## polar orthorhombic ZrO2, ε_biax = +1% in the (001) plane
DFT-PBEsol results
unit cell dimension a: 5.309 Å
unit-cell edge length b: 5.101 Å
cell length c: 5.038 Å
mass density: 5.999 g/cm³
average nearest-neighbor distance ⟨dNN⟩: 2.072 Å
min. O–1NN distance: 2.043 Å
observed: ZrO2 (Pca21): a = 5.26, b = 5.068, c = 5.077 Å (diffraction, on the paper's own axes); unstrained ZrO2 (phase not stated): density = 6.1 g/cm³ (ceramic, hot isostatically pressed)

## LiMg2Pt in Fm-3m
DFT-PBEsol results
unit cell dimension a: 6.366 Å
mass density: 6.454 g/cm³
average nearest-neighbor distance ⟨dNN⟩: 2.756 Å
min. Pt–1NN distance: 2.756 Å
longest Pt–X distance (X = first-shell neighbor): 2.756 Å

## ordered Rb1.5K0.5MnF6 in P-4m2
PBE+U results
unit cell dimension a: 6.100 Å
cell length c: 8.621 Å

## Tb2NiCd8 in P4/mmm
DFT-PBE results
unit cell dimension a: 4.687 Å
cell length c: 11.61 Å

## In2AlPAs2 in Cm, uniaxial [010] strain of +1.6%
DFT (LDA) results
unit cell dimension a: 13.58 Å
unit-cell edge length b: 4.185 Å
cell length c: 5.760 Å
mass density: 4.895 g/cm³
average nearest-neighbor distance ⟨dNN⟩: 2.442 Å
min. Al–1NN distance: 2.344 Å

## stannite-type Cu2ZnSnS4, ε_biax = +1.5% in the (110) plane
DFT-PBEsol results
unit cell dimension a: 5.383 Å
cell length c: 10.93 Å
mass density: 4.611 g/cm³
average nearest-neighbor distance ⟨dNN⟩: 2.314 Å
min. Zn–1NN distance: 2.343 Å
longest Zn–X distance (X = first-shell neighbor): 2.357 Å
observed: unstrained Cu2ZnSnS4 (kesterite, I-42m): a = 5.427, c = 10.848 Å (powder, X-ray diffraction), density = 4.567 g/cm³ (powder, X-ray density, X-ray diffraction)

## rutile MgF2, ε_biax = -3.6% in the (001) plane
DFT-PBEsol results
unit cell dimension a: 4.472 Å
cell length c: 3.142 Å
mass density: 3.293 g/cm³
average nearest-neighbor distance ⟨dNN⟩: 1.926 Å
min. Mg–1NN distance: 1.926 Å
longest Mg–X distance (X = first-shell neighbor): 1.999 Å
observed: unstrained MgF2 (P42/mnm): a = 4.621, c = 3.053 Å; unstrained MgF2 (sellaite, P42/mnm): density = 3.18 g/cm³

## MnSiSb2 in P3m1, ε_biax = +3% in the (0001) plane
DFT (LDA) results
unit cell dimension a: 4.070 Å
cell length c: 7.335 Å
mass density: 5.153 g/cm³
average nearest-neighbor distance ⟨dNN⟩: 2.566 Å
min. Mn–1NN distance: 2.556 Å
longest Mn–X distance (X = first-shell neighbor): 2.564 Å

## ZrTiVN in P-6m2, -3% biaxial strain in the (0001) plane
DFT-PBEsol results
unit cell dimension a: 2.919 Å
cell length c: 14.51 Å
mass density: 6.329 g/cm³
average nearest-neighbor distance ⟨dNN⟩: 2.294 Å
min. Zr–1NN distance: 2.223 Å
longest Zr–X distance (X = first-shell neighbor): 2.223 Å

## LaTaO2S2 in R-3m
DFT-PBEsol results
unit cell dimension a: 3.720 Å
cell length c: 25.74 Å
mass density: 6.717 g/cm³
average nearest-neighbor distance ⟨dNN⟩: 2.394 Å

## MnFePtNi5 in Pmmm
DFT-PBEsol results
unit cell dimension a: 3.558 Å
unit-cell edge length b: 5.057 Å
cell length c: 5.075 Å
mass density: 10.90 g/cm³
average nearest-neighbor distance ⟨dNN⟩: 2.474 Å

## VSe2, sheet
DFT-PBEsol results
unit cell dimension a: 3.261 Å
average nearest-neighbor distance ⟨dNN⟩: 2.457 Å
height difference Δz between the highest and lowest atoms: 3.157 Å
min. V–1NN distance: 2.457 Å
longest V–X distance (X = first-shell neighbor): 2.457 Å

## Ba3Ti2SnO9 in Cmmm
DFT (r2SCAN) results
unit cell dimension a: 5.714 Å
unit-cell edge length b: 17.14 Å
cell length c: 4.053 Å
mass density: 6.446 g/cm³
average nearest-neighbor distance ⟨dNN⟩: 2.157 Å
min. O–1NN distance: 1.969 Å

## Cu2Sb in P4/nmm
DFT-PBEsol results
unit cell dimension a: 3.959 Å
cell length c: 6.049 Å
mass density: 8.716 g/cm³
average nearest-neighbor distance ⟨dNN⟩: 2.569 Å
observed: a = 4.001, c = 6.104 Å (diffraction), density = 8.42 g/cm³ (cuprostibite, calculated from cell, natural mineral, X-ray)

## MnCoPdNi in Pmmm, ε_biax = -2% in the (100) plane
DFT-PBE results
unit cell dimension a: 3.783 Å
unit-cell edge length b: 3.641 Å
cell length c: 3.643 Å
mass density: 9.234 g/cm³
average nearest-neighbor distance ⟨dNN⟩: 2.575 Å
min. Mn–1NN distance: 2.575 Å

## α-NaVO3
DFT-PBE results
unit cell dimension a: 10.83 Å
unit-cell edge length b: 9.789 Å
cell length c: 5.972 Å
mass density: 2.727 g/cm³
average nearest-neighbor distance ⟨dNN⟩: 1.832 Å
∠(a, c) of the conventional cell: 110.2 deg
observed: a = 10.543, b = 9.458, c = 5.876 Å (powder XRD, on the paper's own axes), density = 2.91 g/cm³ (α, monoclinic, single crystal, calculated from measured cell, X-ray density)

## CoMoSi4 in Cmmm
DFT-PBEsol results
unit cell dimension a: 4.443 Å
unit-cell edge length b: 7.622 Å
cell length c: 4.497 Å
mass density: 5.827 g/cm³
average nearest-neighbor distance ⟨dNN⟩: 2.517 Å

## Ga2Al2NP3 in P1
DFT-PBE results
unit cell dimension a: 5.251 Å
unit-cell edge length b: 5.260 Å
cell length c: 6.380 Å
mass density: 3.476 g/cm³
average nearest-neighbor distance ⟨dNN⟩: 2.129 Å

## ordered GaP0.625As0.375 in Pm, ε_biax = +1% in the (100) plane
DFT-PBE results
unit cell dimension a: 6.796 Å
unit-cell edge length b: 3.983 Å
cell length c: 13.12 Å
mass density: 4.383 g/cm³
average nearest-neighbor distance ⟨dNN⟩: 2.409 Å
min. As–1NN distance: 2.460 Å

## ordered AlAs0.5Sb0.5 in P-4m2, ε_biax = +1% in the (001) plane
DFT-PBE results
unit cell dimension a: 4.274 Å
cell length c: 5.923 Å
mass density: 3.846 g/cm³
average nearest-neighbor distance ⟨dNN⟩: 2.570 Å
min. As–1NN distance: 2.538 Å
longest As–X distance (X = first-shell neighbor): 2.538 Å

## Li2ClBr in Amm2
DFT-PBEsol results
unit cell dimension a: 3.596 Å
unit-cell edge length b: 3.451 Å
cell length c: 12.56 Å
mass density: 2.754 g/cm³
average nearest-neighbor distance ⟨dNN⟩: 2.558 Å

## LiAuTe in Fddd, +3% uniaxial strain along [010]
DFT-PBE results
unit cell dimension a: 10.14 Å
unit-cell edge length b: 11.11 Å
cell length c: 11.53 Å
mass density: 6.782 g/cm³
average nearest-neighbor distance ⟨dNN⟩: 2.714 Å
min. Te–1NN distance: 2.605 Å

## ordered In0.5Al0.5P in P-4m2, uniaxial [001] strain of +0.8%
DFT-PBEsol results
unit cell dimension a: 3.997 Å
cell length c: 5.710 Å
mass density: 3.709 g/cm³
average nearest-neighbor distance ⟨dNN⟩: 2.422 Å
min. Al–1NN distance: 2.386 Å
longest Al–X distance (X = first-shell neighbor): 2.386 Å

## VMoS2Se2 in P3m1, ε_biax = +1.5% in the (0001) plane
PBE+D3(BJ) results
unit cell dimension a: 3.263 Å
cell length c: 12.05 Å
mass density: 5.516 g/cm³
average nearest-neighbor distance ⟨dNN⟩: 2.427 Å
min. V–1NN distance: 2.352 Å
longest V–X distance (X = first-shell neighbor): 2.498 Å